Compound; Symmetry; Case; measured; Theory; Remark; Result
Li2AgSn; F-43m, no. 216; at 10 GPa; Li2AgSn (F-43m) at ambient pressure: volume = 17.58 Å³/atom (diffraction); PBEsol; -; V/N 15 Å³ per atom
YCd3; Fm-3m, no. 225; -; -; WC; -; "mean density of states in a window of roughly ±0.2 eV centred on EF 0.325 states/eV per atom; average electron speed at the Fermi level 8.172 10⁵ m/s"
ordered In0.4Al0.6As0.2Sb0.8; Imm2, no. 44; -; -; MACE-MPA-0 (machine-learned potential); -; B0 49 GPa
cubic antiperovskite Ca3GeO; Pm-3m; -; volume = 21.14 Å³/atom (diffraction); LDA; -; V/N 20 Å³ per atom
ordered In0.75Ga0.25Te0.5Se0.5; -; 2D sheet, -1% uniaxial strain in its plane, at right angles to a shortest lattice vector; -; PBEsol; doubtful; directionally averaged hole effective mass (harmonic mean) 0.237 mₑ
PbS; Cmcm, no. 63; -; PbS (Fm-3m): electron mass = 0.16 m_e (300 K, n-type, 1-17e17 cm-3, apparent Faraday mass assuming spherical energy surfaces, Faraday rotation); rev-vdW-DF2; doubtful; electron effective mass 0.17 mₑ
Li2NiTiS4; P2/m; -; -; PET-OMat-S (machine-learned potential); -; formation energy -1.0 eV per atom
YSc2GaN4; P2/m, no. 10; -; -; PET-MAD-S 1.6+D3(BJ) (machine-learned potential); -; minimum optical phonon frequency ω_min at the Γ point (imaginary modes negative) -105.2 cm^-1
PdTe2; P-3m1, no. 164; -; plasma energy = 4.5 eV (roughly, in the basal plane, at a low temperature, from the optical conductivity's spectral weight, on a single crystal); rev-vdW-DF2; -; "mean density of states in a window of roughly ±0.2 eV centred on EF 0.509 states/eV per atom; direction-averaged Drude plasma frequency 5.559 eV; ħω_p,ab 5.725 eV; unscreened plasma frequency along c 5.211 eV; direction-averaged ρλ 13.14 10⁻¹⁶ Ω m²; in-plane ρ0 × λ (⊥ c) 12.53 10⁻¹⁶ Ω m²"
PbZnS2; R-3m; -; -; LDA; -; V/N 23 Å³ per atom
GeSi4C5; R3m; -; -; PET-OMat-S (machine-learned potential); -; formation energy -0.1 eV per atom
BAl4As3Sb2; R3m, no. 160; -; -; PBEsol; -; V/N 24 Å³ per atom